First-principles data

formula; symmetry; theory; remark; result; experiment
ZnTe(110)/RbH(110) stack, coincidence cell 3; -; r2SCAN+rVV10; -; "work of interfacial separation 0.947 J/m2; minimum atom–atom distance between film and substrate 1.65 Å; interface dipole barrier 3.36 eV"; -
(011) Ni5Co3 surface; No. 10; r2SCAN meta-GGA; -; work function φ 4.61 eV; -
Pt3Co/a-SiO2; -; r2SCAN with HSE06 band edges; "a learned potential made the glass; doubtful"; p-type SBH 4.16 eV; -
BaF2(111)/Si(110) stack, coincidence cell 2; -; r2SCAN+rVV10; -; "work of interfacial separation 0.852 J/m2; minimum atom–atom distance between film and substrate 1.72 Å; interface dipole barrier -2.42 eV"; -
BeNi3Ta2; No. 194; r2SCAN meta-GGA; the magnetic order is undecided; "maximum local moment m_max 0.25 μ_B; magnetic polarization J 0.19 T; absolute DOS spin polarization at EF 16 %; E(lowest non-FM order) − E(FM) 1 meV per magnetic atom"; -
In(101)/HfSe2(0001) stack; -; r2SCAN+rVV10; this method failed a lab check: work of separation; work of interfacial separation 0.447 J/m2; -
TeO3; P-31c; HSE06 hybrid DFT; -; "theoretical Eg^dir 2.46 eV; theoretical band gap in the presence of spin-orbit coupling 2.46 eV"; TeO3 (R-3c): band gap = 3.1 eV (reanalysis of a published diffuse reflectance spectrum)
NiSb2(010)/InF3(01-12) stack; -; r2SCAN+rVV10; this method failed a lab check: work of separation; work of interfacial separation 0.796 J/m2; -
Re(0001)/N-terminated ε-TaN-structured TaN(11−21) interface; -; r2SCAN+rVV10; -; "work of separation (WoS) 3.77 J/m2; W_adh (upper limit 2 × metal surface energy) 3.77 J/m2; contact angle (CA) 80.0 degrees; separation between the metal and substrate slabs 1.18 Å"; -
Hf3Ge2(110)/AlSb(110) stack; -; r2SCAN+rVV10; this method failed a lab check: work of separation; work of interfacial separation 2.17 J/m2; -
InGaAs (In content 56.25%)/GaAsSb (Sb content 93.75%) interface, coherently strained to (001)-oriented InP; -; HSE06+SOC; -; "conduction band discontinuity ΔEc (positive if higher in GaAs0.0625Sb0.9375) 0.863 eV; valence band discontinuity ΔEv (positive if higher in In0.5625Ga0.4375As) -0.776 eV; theoretical band gap of In0.5625Ga0.4375As 0.601 eV; theoretical band gap of GaAs0.0625Sb0.9375 0.688 eV"; -
Fm-3m Al(111) on Fm-3m K2SnCl6(110), fit 3; -; r2SCAN+rVV10 with HSE06 band edges; this method failed a lab check: a barrier's change between two metals on one substrate; "n-type SBH 0.0875 eV; p-type SBH 3.61 eV"; -
BaO(100)/CaF2(110) stack, coincidence cell 2; -; r2SCAN+rVV10; -; "work of interfacial separation 0.550 J/m2; minimum atom–atom distance between film and substrate 2.39 Å; interface dipole barrier -0.385 eV"; -
(10-10) GaTa2ZrC2 surface; No. 194; r2SCAN meta-GGA; -; surface energy γ 2.04 J/m2; -
SnSe2/PtTeSe vdW heterojunction; -; r2SCAN+rVV10; -; "adhesion energy 14.0 meV/Å^2; separation between the two sheets 3.40 Å; interfacial dipole step ΔV -0.0867 eV"; -
Y2C3(100)/SrO(100) stack; -; r2SCAN+rVV10; -; "minimum atom–atom distance between film and substrate 2.20 Å; interface dipole barrier 2.10 eV"; -